{"compound": "SiO2", "space_group": "P6322, hexagonal", "system": "-1.6% uniaxial deformation along [0001]", "method": "r2SCAN+D4", "theoretical lowest direct band-gap energy E_dir [eV]": 6.201, "experiment": "unstrained SiO2 (P42/mnm): optical gap = 8.75 eV (single crystal, 290 K, optical absorption threshold)"}
{"compound": "ReV2S6", "space_group": "Cm, monoclinic", "system": "+0.75% uniaxial deformation along [010]", "method": "HSEsol+SOC", "electronic DOS in a window of about ±0.2 eV centered on the Fermi energy [states/eV per atom]": 0.300}
{"compound": "AgHF2", "space_group": "P63/mmc, hexagonal", "method": "TASK", "theoretical E_gap [eV]": 3.60}
{"compound": "ZrTiVN3", "space_group": "P3m1", "system": "+1.6% biaxial strain in the (0001) plane", "method": "revTPSS", "electronic DOS in a window of about ±0.2 eV centered on the Fermi energy [states/eV per atom]": 0.537, "energy difference ΔE with respect to the unstrained lattice [meV atom⁻¹]": 6.624, "mean biaxial stress (tension positive) [GPa]": 6.765}
{"compound": "Zr3Fe2Cu", "space_group": "P4/mmm", "method": "DFT (PBEsol)", "remark": "doubtful", "cell volume per atom [Å3/atom]": 15.8}
{"compound": "Al5Ru3Co3Ge", "space_group": "Cmm2, orthorhombic", "method": "PBEsol+DMFT", "maximum long-time d-shell magnetic moment in the paramagnetic phase [μB]": 0.161, "largest instantaneous d-shell magnetic moment [μB]": 1.377, "quasiparticle mass enhancement factor m*/m_b": 1.276}
{"compound": "stannite-type SnHgCu2Te4", "method": "hybrid DFT (HSE06)", "remark": "doubtful: it includes the strain energy of another functional's geometry", "formation energy [eV/atom]": -0.27}
{"compound": "AlLa2Si2", "space_group": "Immm, orthorhombic", "system": "using the Sc2AlSi2 cell parameters", "method": "DFT (r2SCAN)", "electronic DOS in a window of about ±0.2 eV centered on the Fermi energy [states/eV per atom]": 0.475}